Calculated properties

Calculations on B2 CoAl with PBEsol yield a unit-cell edge length a of 2.820 angstrom, a mass density of 6.359 g/cm^3 and an avg. NN distance rNN of 2.443 angstrom. Experimentally, CoAl (Pm-3m) has a = 2.854 Å (β) and a density of 6.1 g/cm³.

With PBEsol, we obtain for wurtzite MgSe (pressurized to 6 GPa) a unit-cell edge length a of 4.098 angstrom, a unit-cell parameter c of 6.494 angstrom, a mass density of 3.632 g/cm^3, an avg. NN distance rNN of 2.483 angstrom, a d_min(Se–first shell) of 2.483 angstrom and a distance from selenium to the furthest atom in its first coordination sphere of 2.494 angstrom. Experiment gives MgSe (hexagonal, P63mc) at ambient pressure a = 4.145, c = 6.723 Å. Experiment gives MgSe (rock salt, Fm-3m) at ambient pressure a density of 4.21 g/cm³.

Calculations on B2 ScPd with PBEsol yield a unit-cell edge length a of 3.268 angstrom, a mass density of 7.202 g/cm^3, an avg. NN distance rNN of 2.830 angstrom and a Pd–neighbour distance averaged over the 8 closest atoms of 2.830 angstrom. In the lab, it shows a = 3.283 Å (diffraction).

With PBEsol, we obtain for inverse perovskite Lu3InN a unit-cell edge length a of 4.625 angstrom, a mass density of 10.98 g/cm^3 and an avg. NN distance rNN of 2.504 angstrom. Measurements on it find a = 4.671 Å (experimental value quoted from earlier work).

With PBEsol, we obtain for Ca2Ge (Fm-3m) a unit-cell edge length a of 7.117 angstrom, a mass density of 2.815 g/cm^3, an avg. NN distance rNN of 3.082 angstrom and a Ca–neighbour distance averaged over the 4 closest atoms of 3.082 angstrom.

With PBEsol, we obtain for O3-NaRhO2 a unit-cell edge length a of 3.122 angstrom, a unit-cell parameter c of 15.23 angstrom, a mass density of 6.118 g/cm^3, an avg. NN distance rNN of 2.138 angstrom and a Na–neighbour distance averaged over the 6 closest atoms of 2.372 angstrom. Experimentally, it has a = 3.097, c = 15.527 Å (diffraction).

With PBEsol, we obtain for LaPb3 (Pm-3m) a unit-cell edge length a of 4.881 angstrom, a mass density of 10.86 g/cm^3, an avg. NN distance rNN of 3.451 angstrom, a d_min(Pb–first shell) of 3.451 angstrom and a distance from lead to the furthest atom in its first coordination sphere of 3.451 angstrom. As measured, it has a = 4.902 Å (L1_2).

With PBEsol, we obtain for zinc-blende BeS (F-43m) (at 9 GPa) a unit-cell edge length a of 4.724 angstrom, a mass density of 2.588 g/cm^3, an avg. NN distance rNN of 2.045 angstrom, a d_min(Be–first shell) of 2.045 angstrom, a distance from beryllium to the furthest atom in its first coordination sphere of 2.045 angstrom and a ΔV/V0 of -7.652 %. Measurements on BeS (cubic, F-43m) at ambient pressure find a density of 2.36 g/cm³ (298 K). Measurements on BeS (sphalerite, F-43m) at ambient pressure find a = 4.86 Å (powder).

Calculations on Ba2CuO2Cl (R-3m) (+0.5% uniaxial strain along [0001]) with PBEsol yield a unit-cell edge length a of 4.226 angstrom, a unit-cell parameter c of 28.26 angstrom, a mass density of 4.623 g/cm^3, an avg. NN distance rNN of 2.292 angstrom, a d_min(Cl–first shell) of 3.294 angstrom and a distance from chlorine to the furthest atom in its first coordination sphere of 3.294 angstrom. As measured, unstrained Ba2CuO2Cl (R-3m) has a = 4.264, c = 28.57 Å (X-ray diffraction).

With PBEsol, we obtain for Ga2AlPAs2 (I-4m2) a unit-cell edge length a of 3.957 angstrom, a unit-cell parameter c of 16.77 angstrom, a mass density of 4.391 g/cm^3 and an avg. NN distance rNN of 2.412 angstrom.

Calculations on rock-salt CaS (pressurized to 3 GPa) with PBEsol yield a unit-cell edge length a of 5.556 angstrom, a mass density of 2.794 g/cm^3, an avg. NN distance rNN of 2.778 angstrom, a d_min(Ca–first shell) of 2.778 angstrom, a distance from calcium to the furthest atom in its first coordination sphere of 2.778 angstrom and a ΔV/V0 of -4.346 %. Experimentally, CaS (Fm-3m) at ambient pressure has a = 5.689 Å (powder, X-ray diffraction). Experimentally, CaS (oldhamite, cubic, Fm-3m) at ambient pressure has a density of 2.58 g/cm³.

Calculations on rock-salt TiC (pressurized to 12 GPa) with PBEsol yield a unit-cell edge length a of 4.234 angstrom, a mass density of 5.240 g/cm^3, an avg. NN distance rNN of 2.117 angstrom, a d_min(C–first shell) of 2.117 angstrom, a distance from carbon to the furthest atom in its first coordination sphere of 2.117 angstrom and a ΔV/V0 of -4.051 %. Experiment gives TiC (NaCl (B1) type, Fm-3m) at ambient pressure a = 4.329 Å (stoichiometric composition). Experiment gives TiC (cubic, Fm-3m) at ambient pressure a density of 4.93 g/cm³ (293 K).

With PBEsol, we obtain for Ru3Cu (P-6m2) a unit-cell edge length a of 2.674 angstrom, a unit-cell parameter c of 8.425 angstrom, a mass density of 11.67 g/cm^3 and an avg. NN distance rNN of 2.598 angstrom.

Calculations on rhombohedral LaAlO3 (R-3c) with r2SCAN yield a unit-cell edge length a of 5.364 angstrom, a unit-cell parameter c of 13.10 angstrom, a mass density of 6.529 g/cm^3 and an avg. NN distance rNN of 2.025 angstrom. Measurements on LaAlO3 (R-3c) find a = 3.79 Å (pseudo-cubic perovskite, single crystal, pseudo-cubic lattice parameter) and a density of 6.532 g/cm³ (perovskite, from unit-cell volume).

With PBEsol, we obtain for SrAg5 (P6/mmm) a unit-cell edge length a of 5.615 angstrom, a unit-cell parameter c of 4.580 angstrom, a mass density of 8.325 g/cm^3 and an avg. NN distance rNN of 2.878 angstrom. When SrAg5 (P6/mmm) is measured, a = 5.68, c = 4.62 Å (D2d) and the density is 8.16 g/cm³ (hexagonal).

With PBEsol, we obtain for marcasite-type RuAs2 (Pnnm) (-2.25% biaxial strain parallel to (100)) a unit-cell edge length a of 5.519 angstrom, a b-axis length of 6.032 angstrom, a unit-cell parameter c of 2.900 angstrom, a mass density of 8.631 g/cm^3, an avg. NN distance rNN of 2.403 angstrom and a d_min(Ru–first shell) of 2.403 angstrom. When RuAs2 (Pnnm) is measured, a = 5.41, b = 6.17 Å (on the paper's own axes). When unstrained RuAs2 (marcasite, Pnnm) is measured, the density is 8.25 g/cm³ (from X-ray cell).

Calculations on ZnGeN2 (R-3m) (-2.4% biaxial strain parallel to (0001)) with PBEsol yield a unit-cell edge length a of 2.883 angstrom, a unit-cell parameter c of 15.22 angstrom, a mass density of 7.548 g/cm^3, an avg. NN distance rNN of 2.050 angstrom, a d_min(Ge–first shell) of 2.003 angstrom and a distance from germanium to the furthest atom in its first coordination sphere of 2.003 angstrom.

With PBEsol, we obtain for CsCl-type LaCd (Pm-3m) a unit-cell edge length a of 3.861 angstrom, a mass density of 7.252 g/cm^3 and an avg. NN distance rNN of 3.344 angstrom. Experimentally, it has a = 3.905 Å (bcc).

With PBEsol, we obtain for TaNb2CN2 (P3m1) a unit-cell edge length a of 2.963 angstrom, a unit-cell parameter c of 8.551 angstrom, a mass density of 10.39 g/cm^3 and an avg. NN distance rNN of 2.214 angstrom.

Calculations on Pt2Cu3 (P-3m1) with PBEsol yield a unit-cell edge length a of 4.123 angstrom, a unit-cell parameter c of 5.025 angstrom, a mass density of 13.03 g/cm^3 and an avg. NN distance rNN of 2.463 angstrom.

Calculations on ordered Mg0.5Zn0.5Te (P-4m2) (+1% biaxial strain parallel to (001)) with PBEsol yield a unit-cell edge length a of 4.446 angstrom, a unit-cell parameter c of 6.244 angstrom, a mass density of 4.639 g/cm^3, an avg. NN distance rNN of 2.688 angstrom, a d_min(Te–first shell) of 2.659 angstrom and a distance from tellurium to the furthest atom in its first coordination sphere of 2.777 angstrom.

Calculations on TaP (I41md) (pressurized to 4 GPa) with PBEsol yield a unit-cell edge length a of 3.294 angstrom, a unit-cell parameter c of 11.21 angstrom, a mass density of 11.58 g/cm^3, an avg. NN distance rNN of 2.497 angstrom, a d_min(Ta–first shell) of 2.497 angstrom and a distance from tantalum to the furthest atom in its first coordination sphere of 2.506 angstrom. As measured, TaP (I41md) at ambient pressure has a density of 11.1 g/cm³. As measured, TaP (body-centred tetragonal, non-centrosymmetric, I41md) at ambient pressure has a = 3.32, c = 11.34 Å (single crystal, 300 K, x-ray diffraction).

With PBEsol, we obtain for orthorhombic OsB2 (Pmmn) (+1.2% biaxial strain in the (010) plane) a unit-cell edge length a of 2.897 angstrom, a b-axis length of 4.633 angstrom, a unit-cell parameter c of 4.112 angstrom, a mass density of 12.75 g/cm^3, an avg. NN distance rNN of 1.933 angstrom and a d_min(Os–first shell) of 2.182 angstrom. Measurements on OsB2 (Pmmn) find a = 4.684, b = 2.871, c = 4.075 Å (on the paper's own axes). Measurements on unstrained OsB2 (orthorhombic, Pmmn) find a density of 12.83 g/cm³ (theoretical density).

Calculations on Ba2ZnN2 (I4/mmm) with r2SCAN yield a unit-cell edge length a of 4.170 angstrom, a unit-cell parameter c of 12.94 angstrom, a mass density of 5.431 g/cm^3 and an avg. NN distance rNN of 2.148 angstrom. In experiments on Ba2ZnN2 (I4/mmm), a = 4.152, c = 13.055 Å (diffraction).